DFT results

Crystal & Space group & Case & Functional & Remark & Result & observed \\
\hline
MgCu2-type ScAl$_{2}$ & - & - & PET-OMAD-S (machine-learned potential) & - & volume per atom 17.8 Å3/atom & - \\
AgSb2Au & Cmmm & at 1.5 GPa & LDA & - & electronic DOS in a window of about ±0.2 eV centered on the Fermi energy 0.385 states/eV per atom; Fermi velocity averaged over the Fermi surface 12.23 10⁵ m/s & - \\
trigonal Si$_{2}$GeSn & P3m1, no. 156 & (10$\bar{1}$0) in-plane biaxial strain of +2.4% & PBE & - & cell parameter along the c axis 13.88 Å; calculated density 3.977 g/cm3; average nearest-neighbor distance 2.493 Å; shortest Si nearest-neighbour distance 2.419 Å; first-shell Si bond distance (max.) 2.598 Å; lattice strain perpendicular to the (10$\bar{1}$0) planes -1.090 % & - \\
monoclinic Ti$_{4}$NbN$_{5}$ & C2/m, no. 12 & (100) in-plane biaxial strain of +2.25% & PET-OMAD-S (machine-learned potential) & - & volume per atom 9.8 Å3/atom & - \\
t-Te & - & - & r2SCAN+rVV10 & without LO-TO splitting & top zone-centre optical mode 137 cm⁻¹ & highest zone-centre phonon = 141.2 cm⁻¹ (powder, Raman) \\
delafossite AgTaN$_{2}$ & - & (0001) in-plane biaxial strain of +2% & mBJ & - & average electron effective mass 0.49 m0 & - \\
tetragonal Li$_{2}$PbGeS$_{4}$ & P$\bar{4}$2$_{1}$m, no. 113 & - & LDA & doubtful: it includes the strain energy of another functional's geometry & energy relative to the ordered I$\bar{4}$2m structure 261.1 meV/atom & - \\
Mn2SSe & C222 & - & TPSS & - & largest single-site spin moment (m$_{max}$) 4.094 μB & - \\
monoclinic YScAl$_{2}$O$_{6}$ & P2$_{1}$/c, no. 14 & - & PBEsol & - & lowest zone-center optical phonon frequency (negative if imaginary) -106.5 cm⁻¹ & - \\
rhombohedral In$_{4}$Al$_{3}$P$_{3}$As$_{4}$ & R3m, no. 160 & - & PET-OMat-S (machine-learned potential) & without LO-TO splitting & top zone-centre optical mode 433 cm⁻¹ & - \\
monoclinic Sc$_{2}$GeSiO$_{7}$ & Cm, no. 8 & - & PBE & - & calculated density 3.718 g/cm3; average nearest-neighbor distance 1.764 Å; lattice parameter a 6.558 Å; unit-cell parameter b 8.691 Å; cell parameter along the c axis 4.863 Å; angle between the a and c axes of the conventional cell 102.8 deg & - \\
cubic CsCdI$_{3}$ & Pm$\bar{3}$m, no. 221 & - & SevenNet-0 (machine-learned potential) & - & Hill shear modulus 8.42 GPa; Young's modulus (Voigt–Reuss–Hill average) 22.20 GPa; elastic tensor component C$_{11}$ 34.66 GPa; elastic tensor component C$_{12}$ 13.27 GPa; elastic tensor component C$_{44}$ 7.16 GPa; Poisson's ratio (Hill) 0.319 & - \\
monoclinic WMoSi$_{4}$ & C2/m, no. 12 & (001) in-plane biaxial strain of +1% & PBEsol & - & lattice parameter a 8.529 Å; unit-cell parameter b 3.227 Å; cell parameter along the c axis 6.373 Å; calculated density 8.036 g/cm3; average nearest-neighbor distance 2.603 Å; shortest W nearest-neighbour distance 2.609 Å & - \\
CoNi4Si10 & R-3m & - & SevenNet-0 (machine-learned potential) & - & volume per atom 13.3 Å3/atom & - \\
AlPN2 & - & sheet, +1.6% biaxial strain in its plane & r2SCAN & doubtful & hole conductivity effective mass (directional harmonic mean) 1.608 m0 & - \\
hexagonal Ga$_{3}$B$_{3}$N$_{4}$As$_{2}$ & P$\bar{6}$m2, no. 187 & - & rev-vdW-DF2 & - & volume per atom 16.1 Å3/atom & - \\